Within r2SCAN meta-GGA, BaSr3O4 (Pm-3m) is found to have a net magnetization of 0.00 μB per atom.

K2Ba2MgHf2O5F6 (P4/nmm) was studied in r²SCAN+rVV10, where its minimum splitting between the top two valence bands near the VBM equals 0.00 eV, its hole effective mass in the lightest direction equals 1.15 m_e, its depth of the highest opposite-spin valence state below the valence band maximum equals 0.00 eV and its energy separation to the next band at the valence band maximum equals 0.00 eV.

CaAuSb (P63mc) (compare: elements) was studied in RPBE, where its RPBE equilibrium volume equals 26.78 Å^3/atom and its RPBE enthalpy of formation ΔHf at 0 K equals -0.801 eV per atom. When CaAuSb (P63/mmc) is measured, the volume is 23.85 Å³/atom (diffraction).

Within r²SCAN+U, FeGa(AsO4)2 (I-4) is found to have a heat of formation of -1.61 eV per atom.

Within r²SCAN+rVV10, Nb22Se5S6 (C2/m) is found to have a net magnetization of 0.00 μB per atom.

Ni2In2Ge (P-3m1) was studied in r2SCAN meta-GGA, where its cell volume per atom equals 16.2 Å^3/atom.

Within r²SCANh, Ba4W3S7 (Fm-3m) is found to have a theoretical electronic band gap of 1.58 eV.

Within r2SCAN meta-GGA, ZnZr2N2Se2 (R3m) is found to have a heat of formation of -1.49 eV per atom.

Within HSE06 hybrid DFT, HfGeSb6Te12 (P3m1, no. 156) is found to have a theoretical electronic band gap of 1.08 eV.

Ta2Mo2C3 (C2/m, no. 12) was studied in r2SCAN meta-GGA, where its K0 equals 247 GPa.

Rh2Te2O6(TeO3) (Cc, no. 9) was studied in r2SCAN meta-GGA, where its cell volume per atom equals 12.9 Å^3/atom.

Within r2SCAN meta-GGA, YB3O6 (Pbcn, no. 60) is found to have a mass per unit volume of 3.71 g/cm3, an energy relative to the most stable decomposition products of -1 meV per atom and a cohesive energy of 6.94 eV per atom.

Within r2SCAN meta-GGA, GaZr2AsSeS (P-4m2) is found to have a heat of formation of -1.32 eV per atom.

Within HSE06 hybrid DFT, TiGe2F8 (P21/c, no. 14) is found to have a theoretical direct band gap of 4.34 eV and a theoretical electronic band gap Eg with SOC included of 4.34 eV.

Within r2SCAN meta-GGA, Ti3Mo4PtB8 (Pmmm, no. 47) (element: Pt) is found to have a γ (most stable face and termination) of 2.16 J/m^2, a work function of the most stable termination of the lowest-energy surface of 5.15 eV and a Pt fraction of the lowest-energy surface in top view of 82 %.

Within r²SCAN+rVV10, KNbTe2 (P31m, no. 157) is found to have a K0 of 44 GPa.

Within r2SCAN meta-GGA, Zr4NbN5 (I4/mmm) is found to have a shear modulus of 154 GPa and a modulus of elasticity in tension of 388 GPa.

Within r²SCAN+rVV10, the (10-14) Ge2TeSe surface (R3m, no. 160) is found to have a specific surface energy of 0.39 J/m^2.

Na4AgAsSe (Imma, no. 74) was studied in r2SCAN meta-GGA, where its shear modulus equals 16 GPa and its modulus of elasticity in tension equals 40 GPa.

the (101) CeZr2N4 surface (C2/m, no. 12) was studied in r2SCAN meta-GGA, where its specific surface energy equals 1.40 J/m^2.

Within r2SCAN meta-GGA, the (111) La2TiVO6 surface (P21/c, no. 14) is found to have a non-dissociative CH4 adsorption energy with the r2SCAN functional of -0.23 eV.

Pt6Si (P4/mmm, no. 123) was studied in r²SCAN+rVV10, where its net magnetization equals 0.00 μB per atom.

Within r2SCAN meta-GGA, PaGe (Fm-3m, no. 225) is found to have an average energy of a set of vacancies of 3.25 eV.

The H interstitial (H_i) in epsilon-Hf3N2 was studied in r2SCAN meta-GGA, where its single-atom hydrogen binding energy in the host equals 0.87 eV, its partial atomic volume of a single added H atom equals 1.3 Å3 and its change in total magnetization of the cell upon insertion of one H atom equals 0.00 μB.